Zn3SSe2 (P3m1), (11-20) surface, 6.0 Å film
functional: PBE+D4
ionization potential: 5.81 eV

tetragonal Ge₃Si₂Sn (I-4m2, No. 119), (100) surface plane, d_slab = 4.1 Å, hydrogen termination
functional: DFT (PBE)
CBM depth below vacuum: 3.25 eV

Ga4PAs3 (R3m), (11-20) surface, 4.0 Å film
functional: DFT (PBE)
computed band-gap energy: 1.61 eV
measured: Ga4PAs3 (alloy, F-43m): band gap 1.72 eV (film, photoluminescence)

KBiO3 (R-3c), (11-20) surface, 12.1 Å film
functional: DFT (PBEsol)
workfunction: 6.34 eV